Calculated properties

Cr1 F4 Na2 [P2_1/c, monoclinic], (010) face, d_slab = 14.0 Å | r²SCAN+rVV10 | maximum atom-resolved spin moment 3.259 μB
Bi2 Br2 Mg1 Mn1 S4 [C2/m, monoclinic] | BEEF-vdW (remark: not the ground state) | maximum atom-resolved spin moment 4.357 μB
F6 Ir1 K1 [R-3m, rhombohedral], (11-20) face, d_slab = 3.8 Å | LDA | maximum atom-resolved spin moment 1.156 μB
Ag3 Mn1 Se4 [I-42m, tetragonal] | HSE06 | maximum atom-resolved spin moment 3.857 μB
stannite-type CuMn2InSe4 | r²SCAN+rVV10 | maximum atom-resolved spin moment 4.330 μB
Cu1 F2 O2 [C2/m, monoclinic] | TASK | maximum atom-resolved spin moment 0.839 μB
PbSb2O6-type MnSb2O6 | PBEsol | maximum atom-resolved spin moment 4.354 μB [measured: MnSb2O6 (P321): ordered moment 4.6 μB (for Mn, at 2.6 K, by neutron diffraction, on a powder)]
orthorhombic CuGeO3, Cr_Ge center, 1 of 6 replaced | r²SCAN+rVV10 (remark: not the ground state) | maximum atom-resolved spin moment 1.653 μB
Cr1 O6 Sr2 Ta1 [I4/m, tetragonal] | PBEsol (remark: not the ground state) | maximum atom-resolved spin moment 2.382 μB
S10 Sn3 V2 [C2/m, monoclinic], atomically thin sheet, 2-layer slab | r²SCAN | maximum atom-resolved spin moment 1.107 μB
Cl6 Cr1 Rb1 V1, (11-20)-oriented film, thickness ~9 Å, I replacing the outermost Cl atoms | HSE06 | maximum atom-resolved spin moment 3.563 μB
MgMn2Cl6 [C2/m] | r²SCAN (remark: not the ground state) | maximum atom-resolved spin moment 4.567 μB